{"compound": "Mg2MnIrO6", "space_group": "R3", "method": "r2SCAN", "enthalpy of formation [eV per atom]": -2.02}
{"compound": "K3InP2", "space_group": "Ibam", "system": "temperature: 300", "method": "r²SCAN+rVV10", "κL along the highest-κ direction at room temperature (r2SCAN, BTE) [W m⁻¹ K⁻¹]": 1.31, "isotope-pure κph at room temperature, averaged over directions (BTE, r2SCAN) [W m⁻¹ K⁻¹]": 1.16, "Γ_4ph/Γ_total of heat-carrying phonons at room temperature (r2SCAN, BTE) [%]": 14.0, "thermal-conductivity-weighted median phonon mean free path at room temperature from r2SCAN BTE calculations [nm]": 14.2, "lattice contribution to the thermal conductivity along a at room temperature (Boltzmann transport, r2SCAN functional) [W m⁻¹ K⁻¹]": 1.04, "κph(300 K) parallel to b from the Peierls–Boltzmann equation at the r²SCAN level [W m⁻¹ K⁻¹]": 1.12}
{"compound": "AgBi3O6 (100) surface", "space_group": "P2_1/c", "method": "r2SCAN", "specific surface energy [J m-2]": 0.55}
{"compound": "InSnGeAs (11-26) surface", "space_group": "R3m", "method": "r²SCAN+rVV10", "specific surface energy [J m-2]": 0.85}
{"compound": "NaBaBr3", "space_group": "Cmcm", "method": "DD-RSH-CAM with spin-orbit coupling", "calculated energy gap [eV]": 6.86}
{"compound": "Na2AgSb", "space_group": "Cmcm", "system": "temperature: 600, bands: hse06, carriers: electrons, doping: 19", "method": "phonons at Γ and the response to a field (r²SCAN+rVV10)", "static permittivity entered in the AMSET transport calculation": 15.8, "ħω_po [meV]": 19}
{"compound": "monoclinic TiO", "space_group": "C2/m", "method": "r²SCAN+U", "atomic volume [Å³ per atom]": 11.1, "experiment": "volume 10.80 Å³/atom (diffraction)"}
{"compound": "Ac4AsS3", "space_group": "R-3m", "method": "r2SCAN", "G [GPa]": 39, "Young's modulus [GPa]": 99}
{"compound": "In3GeO6", "space_group": "Ia-3", "method": "r²SCAN, for the best-conducting or the mean polarisation", "lowest plasmon energy (best-conducting or mean polarization) [eV]": 1.78}
{"compound": "wurtzite InAs", "space_group": "P6_3mc", "method": "r²SCAN+rVV10", "lattice contribution to the thermal conductivity along a at room temperature (Boltzmann transport, r2SCAN functional) [W m⁻¹ K⁻¹]": 24.11, "κph(300 K) parallel to b from the Peierls–Boltzmann equation at the r²SCAN level [W m⁻¹ K⁻¹]": 24.11, "r2SCAN BTE lattice thermal conductivity along c at room temperature [W m⁻¹ K⁻¹]": 24.95, "thermal-conductivity-weighted median phonon mean free path at room temperature from r2SCAN BTE calculations [nm]": 386.4, "isotope-pure κph at room temperature, averaged over directions (BTE, r2SCAN) [W m⁻¹ K⁻¹]": 24.43, "Γ_4ph/Γ_total of heat-carrying phonons at room temperature (r2SCAN, BTE) [%]": 28.0, "experiment": "InAs (P63mc): thermal conductivity 14 W/(m K) (nanostructure, 70 nm, along c, 295 K, 3-omega on suspended single nanowires)"}
{"compound": "Ba2MgNbO6", "space_group": "Fm-3m", "method": "G0W0@r²SCAN", "quasiparticle band narrowing at the Fermi energy (G₀W₀ on top of r²SCAN) [%]": 3, "width of the occupied bands in r²SCAN-based single-shot GW [eV]": 5.14, "quasiparticle renormalization factor Z at EF from G₀W₀ on top of r²SCAN": 0.46}
{"compound": "W2RhPt3", "space_group": "Pmn2_1", "method": "Ziman's formula (on r²SCAN's electron-phonon coupling, with PBEsol's spin-orbit correction)", "phonon-limited TCR at room temperature (r2SCAN, including any SOC correction) [% per K]": 0.353}
{"compound": "3C-SiC", "space_group": "F-43m", "method": "G0W0@r²SCAN, before the exciton", "calculated G₀W₀ quasiparticle gap (excitonic effects neglected) [eV]": 2.57}
{"compound": "KCuSn2Te3", "space_group": "P63mc", "method": "HSEsol", "enthalpy of formation [eV per atom]": -0.45}
{"compound": "SiB", "space_group": "P6_3/mmc", "method": "r2SCAN", "magnetic moment per atom [μB per atom]": 0.00}
{"compound": "LaAgSe2", "space_group": "P2_1/c", "method": "r2SCAN", "calculated energy gap [eV]": 1.42}
{"compound": "LiMg6B2", "space_group": "P-6m2", "system": "spin-orbit: if heavy", "method": "r²SCAN with the coupling to phonons", "electronic heat capacity coefficient calculated with r2SCAN, after any correction for spin-orbit interaction [mJ/(mol K²)]": 8.51}
{"compound": "MnNiSn (130) surface", "space_group": "Cmcm", "method": "r2SCAN", "WF [eV]": 4.55}
{"compound": "LiGe (11-2) surface", "space_group": "P2/m", "method": "r2SCAN", "WF [eV]": 3.75}
{"compound": "BaPdP2O7", "space_group": "C2/c", "method": "r²SCAN+rVV10", "enthalpy of formation [eV per atom]": -2.35}
{"compound": "Cu2SiO3", "space_group": "Pmmn", "method": "r²SCAN+U", "electronic part of the relative permittivity (εel)": 5.43}
{"compound": "K4Cu2O3", "space_group": "P-1", "method": "r²SCAN+U", "G [GPa]": 12, "Young's modulus [GPa]": 31}
{"compound": "Ga3BN4", "space_group": "Cm", "method": "an independent-particle absorption spectrum (r²SCAN, shifted to HSE06's gap)", "calculated absorption onset relative to the band gap [eV]": 0.08, "birefringence at 589 nm": 0.042, "refractive index n (λ = 589 nm)": 2.28}
{"compound": "Lu2Sc4SiS5", "space_group": "Cmcm", "method": "r2SCAN", "atomic volume [Å³ per atom]": 19.0}